Computed values

pyrite-type magnesium fluoride, external pressure of 20 GPa / DFT-PBEsol / volume: 8.8 Å³ per atom [experiment: MgF2 (P42/mnm) at ambient pressure: volume = 10.73 Å³/atom (diffraction)]
CaSr2F6 (Immm, orthorhombic), biaxially strained by +1.2% in the (001) plane / PBE+D3 / volume: 15.6 Å³ per atom
Zn4S3Se (P3m1, trigonal) / PET-OMat-S+D3(BJ) (machine-learned potential) / volume: 20.2 Å³ per atom
fcc palladium / optB86b-vdW / density of states within about 0.2 eV of the Fermi level: 2.157 states/eV per atom / mean Fermi velocity: 2.884 10⁵ m/s / shear modulus (Hill average): 48.37 GPa / Young's modulus (Hill average): 133.7 GPa / elastic constant C11: 224.4 GPa / elastic constant C12: 171.3 GPa [experiment: shear modulus = 43 GPa (polycrystal, 298 K, coarse-grained, ultrasonic), Young's modulus = 121 GPa, C11 = 227 GPa (cubic, single crystal, 298 K, adiabatic), C12 = 176 GPa (fcc, 298 K)]